Computed values

Task: estimate the optB88-vdW result for cubic zirconium copper sulfide (ZrCu₃S₄) (P4̄3m).
Answer: volume per atom 21.6 Å^3/atom

Task: estimate the DFT (PBEsol) result for monoclinic yttrium chromium nitride (Y₂CrN) (C2/m).
Answer: volume per atom 18.7 Å^3/atom

Task: estimate the SOGGA result for cubic strontium lutetium sulfide (SrLu₂S₄) (Fd3̄m).
Answer: volume per atom 26.3 Å^3/atom

Q: What does PBE0 give for rhombohedral indium aluminum arsenide (In₅AlAs₆) (R3)?
A: The volume per atom is 27.4 Å^3/atom.

Q: What does GAM give for MgZnSi (F-43m)?
A: The volume per atom is 17.7 Å^3/atom.

Task: estimate the r2SCAN meta-GGA result for L12 FePt3 (Pm-3m) (+1.6% biaxial strain in the (001) plane) (remark: not the ground state).
Answer: volume per atom 14.9 Å^3/atom
When unstrained FePt3 (Pm-3m) is measured, the volume is 14.42 Å³/atom (diffraction).

Task: estimate the r2SCAN meta-GGA result for tetragonal Hf-Ti-Sn compound HfTiSn (I4mm).
Answer: volume per atom 20.0 Å^3/atom

Task: estimate the PET-OMat-S (machine-learned potential) result for Hg2SnGeP4 (I-4).
Answer: volume per atom 24.8 Å^3/atom

Q: What does DFT (PBEsol) give for tetragonal Ru-Pt-Cu-Al compound RuPt₃Cu₂Al₆ (I4mm)?
A: The volume per atom is 13.6 Å^3/atom.

Q: What does DFT-LDA give for rhombohedral ordered Cd₀.₂₅Mg₀.₇₅Se (R3̄m)?
A: The volume per atom is 20.7 Å^3/atom.

Task: estimate the MS2 result for YAgCuSi2 (I-4m2).
Answer: volume per atom 16.8 Å^3/atom

Task: estimate the MACE-MPA-0 (machine-learned potential) result for trigonal MgCd₃Se₃Te (P3m1).
Answer: volume per atom 31.1 Å^3/atom

Task: estimate the PET-OMAD-S (machine-learned potential) result for orthorhombic Ta-Nb-V compound TaNbV (Imma).
Answer: volume per atom 16.3 Å^3/atom

Task: estimate the r2SCAN meta-GGA result for Mg2ZnO3 (Immm).
Answer: volume per atom 10.5 Å^3/atom

Q: What does SOGGA give for orthorhombic Ta-W-Al compound TaWAl (Fmm2)?
A: The volume per atom is 16.1 Å^3/atom.

Task: estimate the DFT-LDA result for L12 Pt₃In (Pm3̄m).
Answer: volume per atom 15.6 Å^3/atom
Measurements on it find a volume of 15.86 Å³/atom (diffraction).

Task: estimate the r2SCAN meta-GGA result for NaAlSiO4 (I-4).
Answer: volume per atom 13.3 Å^3/atom
Experiment gives NaAlSiO4 (P32) a volume of 13.44 Å³/atom (300 K, diffraction).

Task: estimate the r²SCAN+rVV10+SOC result for rhombohedral sodium lithium rhodium chloride (Na₂LiRhCl₆) (R3) (+1.6% uniaxial strain along [0001]).
Answer: volume per atom 23.0 Å^3/atom

Task: estimate the DFT (PBEsol) result for hexagonal TaB₂ (-2% uniaxial strain along [11-20]).
Answer: volume per atom 9.0 Å^3/atom
When unstrained TaB2 (P6/mmm) is measured, the volume is 8.81 Å³/atom (diffraction).

Q: What does HSE06 hybrid DFT give for D019 Ti3In (P63/mmc)?
A: The volume per atom is 17.8 Å^3/atom.

Task: estimate the r2SCAN meta-GGA result for In3Al2P3As2 (R3m) (at 1.5 GPa).
Answer: volume per atom 24.1 Å^3/atom

Q: What does r²SCAN+rVV10 give for tetragonal zinc indium telluride (Zn₅InTe) (P4/mmm)?
A: The volume per atom is 19.1 Å^3/atom.

Q: What does r2SCAN meta-GGA give for monoclinic thallium gold iodide (TlAuI₂) (C2/m) (+0.5% uniaxial strain along [001])?
A: The volume per atom is 42.3 Å^3/atom.

Task: estimate the DFT (PBEsol) result for tetragonal MgAlGaSnAs₄ (I4̄) (at 1 GPa).
Answer: volume per atom 24.6 Å^3/atom